TiAg₂ [P4/nmm] / HISS (remark: without LO-TO splitting) / top optical phonon 321 cm⁻¹
Ta₄ON [I4̄m2] / GGA-PBEsol (remark: without LO-TO splitting) / top optical phonon 605 cm⁻¹
ZrPSe [Immm] / PET-OMat-S (machine-learned potential) / lowest optical phonon at the zone centre (negative if imaginary) 114.1 cm⁻¹
TiVN [P3m1] / MACE-MPA-0 (machine-learned potential) / shear modulus (Hill average) 71.05 GPa / Young's modulus (Hill average) 187.9 GPa / elastic constant C11 282.8 GPa / elastic constant C12 91.82 GPa / elastic constant C13 123.4 GPa / elastic constant C33 364.5 GPa
aluminium nitride [Fm3̄m], -0.8% axial strain in the [111] direction / PET-OMAD-S (machine-learned potential) / volume 8.2 Å³ per atom [experiment: unstrained AlN (P63mc): volume = 10.43 Å³/atom (diffraction)]
BaSrAsI [R3m], (112̄0) in-plane biaxial strain of +1.6% / HSE (remark: without LO-TO splitting) / top optical phonon 146 cm⁻¹
Al₂GaSbAs₂ [P1] / LDA / volume 24.1 Å³ per atom
r-boron nitride, -2% axial strain in the [112̄0] direction / r2SCAN+rVV10 / mean transverse strain 0.189 %
BaLa2ZrO6 [R3] / GGA-PBEsol / energy of formation -3.31 eV per atom
Mo₂GaC MAX phase [P6₃/mmc], +2% axial strain in the [11̄00] direction / r²SCAN / volume 13.3 Å³ per atom
hexagonal tungsten monocarbide / SCAN / volume 10.3 Å³ per atom [experiment: volume = 10.38 Å³/atom (300 K, diffraction)]
L10 NiFe [P4/mmm], -1.5% axial strain in the [100] direction / HSE / volume 11.8 Å³ per atom [experiment: unstrained NiFe (P4/mmm): volume = 11.49 Å³/atom (diffraction)]
VAu4 [I4/mmm] / HSE03 / lowest optical phonon at the zone centre (negative if imaginary) 45.19 cm⁻¹
Sr6AsN [C2/m], -3% uniaxial strain along [100] / r²SCAN (remark: without LO-TO splitting) / top optical phonon 285 cm⁻¹
Ag₂SnSb [Fm3̄m] / AM05 / density of states within about 0.2 eV of the Fermi level 0.329 states/eV per atom / mean Fermi velocity 11.67 10⁵ m/s
CsRb2BiF6 [R3], +1% biaxial strain in the (0001) plane, other dimensions held / HSE / computed smallest direct gap 6.214 eV / energy relative to the unstrained cell 0.952 meV/atom / mean in-plane stress, positive in tension 0.619 GPa
MgAsPN4 [Cc] / GGA-PBEsol / lowest optical phonon at the zone centre (negative if imaginary) 147.1 cm⁻¹ / mean electronic relative permittivity 4.604 / long-wavelength refractive index (mean over directions) 2.146
Sr₂MnO₂Cl₂ [I4/mmm], -1.6% axial strain in the [001] direction / PBEsol+SOC / net moment 0.66 μB per atom
TaNi2Cu [I-4m2], on the lattice of ZrNi2Cu / r²SCAN / density of states within about 0.2 eV of the Fermi level 0.694 states/eV per atom / mean Fermi velocity 2.371 10⁵ m/s / spin polarisation near the Fermi level 32.24 % / largest spin moment on one atom 0.193 μB / Drude plasma energy (mean over directions) 3.685 eV / Drude plasma energy (in the basal plane) 4.285 eV
Lu2NbPO8 [P-42m] / r²SCAN / density 7.472 g/cm³ / mean distance to the nearest neighbour 1.805 Å / lattice constant a 5.271 Å / lattice constant c 4.814 Å / mean distance from P to its 4 nearest neighbours 1.569 Å / mean distance from Nb to its 4 nearest neighbours 1.874 Å
VSTe [P-6m2] / r2SCAN+rVV10 / volume 21.5 Å³ per atom
BaCu₂GeSe₄ [I222], (001) in-plane biaxial strain of -0.75% / rev-vdW-DF2 / energy relative to the unstrained cell 0.624 meV/atom / mean in-plane stress, positive in tension -0.475 GPa
SrBiS₂Cl [C2/m] / WC / computed band gap 1.74 eV
SrNiF₆ [R3̄], lattice parameters set to CaNiF₆ values / PBEsol+U / lowest optical phonon at the zone centre (negative if imaginary) 105.0 cm⁻¹ / mean electronic relative permittivity 2.942 / long-wavelength refractive index (mean over directions) 1.715